[GGA-PBEsol] orthorhombic NiSi (001) in Pmmn, 14.0 Å slab: work function = 4.60 eV; vs expt.: NiSi (Pnma): work function = 4.82 eV
[GGA-PBE] cubic perovskite CsCdCl3: length of lattice vector a = 5.327 Å, density ρ = 3.864 g/cm3, mean nearest-neighbour (NN) spacing = 2.884 Å, Cd–neighbour distance averaged over the 6 closest atoms = 2.663 Å; vs expt.: a = 5.2 Å (diffraction); CsCdCl3 (P63/mmc): density = 3.96 g/cm³ (single crystal, measured density)
[GLLB-SC] trigonal In2GaP3 in P3m1: computed minimum direct band gap = 1.318 eV
[optB88-vdW] orthorhombic Fe2CoPd (001) in Cmcm, 6.1 Å slab: density of electronic states g(E) within roughly 0.2 eV on either side of the Fermi level = 1.056 states/eV per atom, spin polarisation in the vicinity of the Fermi level = -61.99 %, maximum local spin moment = 3.027 μ_B
[PBE+D3(BJ)] trigonal ordered Sn0.5Si0.5C (11-20) in P3m1, 6.7 Å slab: VBM depth below vacuum = 4.92 eV
[GGA-PBE] tetragonal MnCoCuAl (110) in P4mm, 6.3 Å slab (remark: not the ground state): magnetization M = 1.16 μ_B/atom
[r2SCAN meta-GGA] orthorhombic CoPd2Ni (110) in Pmmm, 8.5 Å slab (remark: doubtful: it includes the strain energy of another functional's geometry): surface energy = 1.63 J m⁻²
[r2SCAN meta-GGA] beta-Ti3Au in Pm-3n, point defect Ti_{Au}×, supercell of 32 atoms: average outward displacement of the defect's nearest neighbors = 0.003 Å, largest atomic shift in the host crystal = 0.040 Å
[AM05] InGa3As4 in P-43m, Cd substituting for Ga, 1 in 12 (remark: doubtful: it includes the strain energy of another functional's geometry): substitution energy E_sub = 0.96 eV
[GGA-PBE] trigonal Sc2InN3 in P-3m1 (remark: doubtful: it includes the strain energy of another functional's geometry): E_f = -1.18 eV atom⁻¹
[PET-MAD-S 1.6 (machine-learned potential)] orthorhombic Ca2AgZn (010) in Amm2, 4.0 Å slab: surface energy = 0.72 J m⁻²
[PBE+D3(BJ)] trigonal ordered TiS1.5Se0.5 in P3m1, point defect V_{S}× (site 3 of 3), 24-atom supercell, elemental reference states: formation energy E_f = 3.07 eV
[MACE-MPA-0 (machine-learned potential)] monoclinic CaLaCu4Ge4 in C2/m, point defect V_{Cu}× (site 2 of 2), 30-atom supercell, elemental reference states: formation energy E_f = 0.73 eV
[GGA-PBE] Fe2Co in Fmmm, (100) surface, 5.7 Å film: magnetization M = 2.44 μ_B/atom
[HSEsol] hexagonal MoSeTe in P63mc: computed minimum direct band gap = 1.753 eV
[GGA-PBEsol] LaNi4Al in P-6m2, Cd substituting for Al, 1 in 6: density of electronic states g(E) within roughly 0.4 eV on either side of the Fermi level = 0.692 states/eV per atom
[GGA-PBEsol] rhombohedral In2NAs (11-20) in R3m, 5.8 Å slab: VBM depth below vacuum = 4.84 eV
[WC] monoclinic InGa2PAs2 in Cm: computed E_gap = 0.33 eV
[DFT-LDA] PtCu2 in P-3m1: density of electronic states g(E) within roughly 0.2 eV on either side of the Fermi level = 0.374 states/eV per atom, mean Fermi speed = 8.006 10⁵ m/s
[r2SCAN meta-GGA] rhombohedral AuInO2 in R-3m, point defect N_{O}, with 25% nitrogen: length of lattice vector a = 3.315 Å, c-axis lattice parameter = 18.68 Å, mean distance between the dopant and its 4 nearest neighbours = 2.141 Å, relative change in volume per atom = -0.028 %
[GGA-PBE] tetragonal SrCaHfRuO6 in I-4: magnetization M = 0.20 μ_B/atom
[DFT-LDA] monoclinic Ir2PdZnB2 in Cc (remark: doubtful: it includes the strain energy of another functional's geometry): E_f = -0.26 eV atom⁻¹
[GGA-PBE] rhombohedral ordered Sr0.5Ca0.5F2 in R-3m, point defect In_{Ca}, biaxially strained by -1.5% in the (0001) plane ({111} in cubic notation), substituted fraction 1/4: total spin magnetic moment of the cell = 1 μ_B, maximum local spin moment = 0.493 μ_B
[GGA-PBEsol] K, slab model of the (001) surface, approx. thickness 8 Å, Cs instead of the outermost K: mean nearest-neighbour (NN) spacing = 4.950 Å, out-of-plane distance between the outermost atoms = 6.672 Å, minimum distance d_min from a substitution site to any atom in the rest of the slab = 4.950 Å
[GGA-PBE] β-ZrSi in Cmcm, (010) surface, 14.8 Å film: density of electronic states g(E) within roughly 0.2 eV on either side of the Fermi level = 0.714 states/eV per atom
[r2SCAN meta-GGA] YGa2, slab model of the (11-20) surface, approx. thickness 13 Å, Li instead of the outermost Ga: density of electronic states g(E) within roughly 0.2 eV on either side of the Fermi level = 0.728 states/eV per atom
[DFT-LDA] orthorhombic CdHgZnTe3 (010) in Imm2, 4.6 Å slab: VBM depth below vacuum = 5.48 eV
[DFT-LDA] trigonal InBSb2 (11-20) in P3m1, 4.0 Å slab: CBM depth below vacuum = 4.30 eV
[MS2] hexagonal GaP (11-20), 7.7 Å slab: CBM depth below vacuum = 3.77 eV; vs expt.: GaP (cubic, F-43m): electron affinity = 4 eV
[WC] cubic ordered Cs0.75K0.25 in Fm-3m (remark: doubtful: the pseudopotential, basis or grid may have caused an error): atomic volume = 76.3 Å³ per atom
[PET-MAD-S 1.6 (machine-learned potential)] monoclinic In5AlP6 in Pm, point defect S_{P} (site 3 of 6), 1 of 12 replaced: substitution energy E_sub = -0.38 eV
[rev-vdW-DF2] rhombohedral ordered GeS0.5Te0.5 in R3m: length of lattice vector a = 4.017 Å, c-axis lattice parameter = 20.48 Å